{"compound": "C1 Ca1 N2", "space_group": "R-3m", "method": "hybrid DFT (HSE06)", "calculated band gap [eV]": 4.77}
{"compound": "wolframite-type MgMoO₄", "method": "hybrid DFT (HSE06)", "calculated band gap [eV]": 3.95, "experiment": "MgMoO4 (C2/m): band gap 4.97 eV (single crystal, optical absorption edge)"}
{"compound": "Co1 Ge1 Nb1", "space_group": "Pnma", "method": "DFT (r2SCAN)", "calculated band gap [eV]": 0.00}
{"compound": "Br3 Cs1 In1", "space_group": "I4/m", "method": "hybrid DFT (HSE06)", "calculated band gap [eV]": 1.26}
{"compound": "CrSCl", "space_group": "I41md", "method": "r2SCAN+rVV10", "calculated band gap [eV]": 1.68}
{"compound": "CsSiCl3", "space_group": "R3m", "method": "hybrid DFT (HSE06)", "calculated band gap [eV]": 3.29}
{"compound": "N2 Na1 Nb1", "space_group": "R-3m", "method": "hybrid DFT (HSE06)", "calculated band gap [eV]": 1.91}
{"compound": "Li2 Mg3 P4 Zn2", "space_group": "P-42m", "method": "r2SCANh", "calculated band gap [eV]": 0.42}
{"compound": "Br1 Cl1 In1 Tl1", "space_group": "P2₁/m", "method": "DD-RSH-CAM with spin-orbit coupling", "calculated band gap [eV]": 2.31}
{"compound": "Ga2 Pb1 Te4", "space_group": "I422", "method": "DFT (r2SCAN)", "calculated band gap [eV]": 1.07}
{"compound": "B2 Be1 O4", "space_group": "Cc", "method": "DFT (r2SCAN)", "calculated band gap [eV]": 8.52}
{"compound": "rock-salt BaO", "space_group": "Fm-3m", "method": "hybrid DFT (HSE06)", "calculated band gap [eV]": 3.32, "experiment": "band gap 4.0 eV (rocksalt)"}
{"compound": "Sr2CoGaO5", "space_group": "Ima2", "method": "DFT (r2SCAN)", "calculated band gap [eV]": 0.00}
{"compound": "CsAlI4", "space_group": "P63mc", "method": "hybrid DFT (HSE06)", "calculated band gap [eV]": 4.32}
{"compound": "Cs2 Mo3 O10", "space_group": "C2/c", "method": "hybrid DFT (HSE06)", "calculated band gap [eV]": 5.08}
{"compound": "Cs2 Na1 P7", "space_group": "Cm", "method": "HSEsol", "calculated band gap [eV]": 2.34}